Simulation summary

Formula  Space group  Method  Theoretical bandgap energy [eV]  expt.
Y5Ir4Cu  P4/mmm, #123  r2SCAN  0.0  -
V2O3(OH)  Pm, #6  HSE06  1.8  -
La4UN5  I4, #79  r2SCAN  0.0  -
YTa3O9  P21/m, #11  GW (G0W0@r2SCAN)  5.2  -
CaNiPaS4  P21/m, #11  HSE06  0.0  -
BaS3  P-421m  HSE06  2.5  BaS3 (P-421m): band gap 2.51 eV (nanostructure, diffuse reflectance)
CaRh6Zn5  Immm, #71  r2SCAN  0.0  -
Cu(SO4)2  C2/m, #12  HSE06  0.7  -
Ba2YbWO6  P-1, #2  r2SCAN+U  0.0  -
Fr2AgGaCl6  Fm-3m, #225  HSE06  2.3  -
Rb2UO2F4  C2/m, #12  HSE06  5.0  -
CsBiZn2Br8  R-3, #148  r2SCAN+rVV10  3.0  -
ScGaSi  C2/m, #12  r2SCAN  0.0  -
Fr4H3F  Pm-3m, #221  r2SCAN+rVV10  2.1  -
cubic K2TeCl6  -  HSE06  3.1  -
Zn3(AsO4)2·8H2O  C2/m  GW (G0W0@r2SCAN)  6.7  -